Calculated properties

AlSbTe [Pnma] was studied in r²SCAN, where its calculated E_g equals 1.21 eV. Mg2AlB6 [P6/mmm] was studied in r²SCAN, where its formation energy per atom equals -0.18 eV per atom. When SbO2 (C2/c) is measured, the volume is 12.66 Å³/atom (diffraction). Within HSE06+D3, β-SbO2 is found to have a volume of 12.4 A^3/atom. LiPtBi [F-43m] (wavelength: 450, thickness: 10) was studied in r2SCAN, from the optical spectrum, where its plasma frequency of the Drude term equals 6.49 eV. Li2Mg2In [I4/m] was studied in r²SCAN, where its magnetic moment per atom equals 0.00 μ_B/atom. BaRhH2 [Cmcm] was studied in r2SCAN+rVV10, where its volume equals 17.2 A^3/atom. Experimentally, ZrTiO4 (Pbcn) has a refractive index of 2.2 (film, at 500 nm). Within r2SCAN, of the electrons alone, at long wavelengths, ZrTiO4 [P2/c] is found to have a real part of the refractive index of 2.380 and a birefringence δ of 0.164. Within r2SCAN+rVV10, Tl3Ag2SbTe4 [C2/m] is found to have a volume of 30.6 A^3/atom. Within r2SCAN+rVV10, an upper bound, NaMgBi [P4/nmm] is found to have a polar well depth of 0.0 meV/atom and a ferroelectric switching barrier of 0.0 meV/atom. MgBe2Cl6 [P-1] was studied in r2SCAN+rVV10, where its magnetic moment per atom equals 0.00 μ_B/atom. Within r²SCAN, Al2BC [R-3m] is found to have a theoretical density of 2.48 g/cc, an energy relative to competing phases of 386 meV/atom, a cohesive energy per atom of 5.06 eV per atom and a total density of states (TDOS) at E_F of 0.10 per eV per atom. MgNi2RuB2 [P6222] was studied in a learned potential, Reuss's bound at 300 K, on a structure that the potential relaxed and DFT didn't, where its MLIP-predicted bulk modulus (Reuss average) at 300 K equals 186.8 GPa. Within r2SCAN+rVV10, HgCrO4 [C2/c] is found to have a magnetic moment per atom of 0.00 μ_B/atom. (NH4)3Si4H8Cl3 [P2] (gap: HSE06, wavelength: 589, thickness: 500) was studied in r2SCAN+rVV10 with independent particles and HSE06's gap, at 589 nm, where its sub-direct-gap refractive index n(589 nm) equals 1.89 and its Δn at 589 nm (for hν < direct E_g) equals 0.298. Within r2SCAN with spin-orbit coupling, TlPb3Se3F [P3m1] is found to have a Rashba parameter at the VBM (r2SCAN) of 1.78 eV Å and a valley splitting energy at the top of the valence band with the r2SCAN meta-GGA of 0.000 meV. ThCl3 [P63/m] was studied in HSE06, where its volume equals 29.0 A^3/atom. Within r2SCAN+rVV10, Ca4Tl3H2 [I4/mmm] is found to have a current spin polarization P (majority minus minority) of 0.0 %, a root mean square Fermi velocity of 6.38 10⁵ m/s, a minimum plasma frequency over all directions of 1.43 eV, a product of bulk resistivity and electron mean free path of 17.3 10⁻¹⁶ Ω m², a ρλ along the best axis of 12.8 10⁻¹⁶ Ω m² and a ρλ along the worst axis of 61.7 10⁻¹⁶ Ω m². LiNiH3 [Pm-3m] was studied in r²SCAN, where its theoretical density equals 3.43 g/cc, its energy relative to competing phases equals -21 meV/atom, its cohesive energy per atom equals 2.93 eV per atom and its total density of states (TDOS) at E_F equals 0.14 per eV per atom. Within Boltzmann equation in r2SCAN, RbNa2CuO2 [Pnnm] (temperature: 300) is found to have an average κ_L at 300 K (BTE, r2SCAN) of 1.63 W/(m·K). PdSiS [Pca21] was studied in r²SCAN (remark: without LO-TO splitting), where its ω_max(Γ) equals 453 cm⁻¹. Within r2SCAN+rVV10, RbTlSe [P4/nmm] is found to have a magnetic moment per atom of 0.00 μ_B/atom. MgAuGa [P-62m] was studied in r²SCAN, where its planar-surface α_s equals 28 %, its −Re(ε)/Im(ε) at a wavelength of 633 nm equals 0.69, its reflectance at 633 nm equals 66 % and its light transmittance τ_v of a layer of thickness 10 nm under daylight illumination equals 23 %. RbB2F7 [P2/c] was studied in r2SCAN+rVV10 (remark: without LO-TO splitting), where its ω_max(Γ) equals 1255 cm⁻¹. Within r²SCAN, LiMg2AgIn2 [Pmma] is found to have a theoretical density of 5.43 g/cc, a cohesive energy per atom of 2.28 eV per atom and a total density of states (TDOS) at E_F of 0.334 per eV per atom.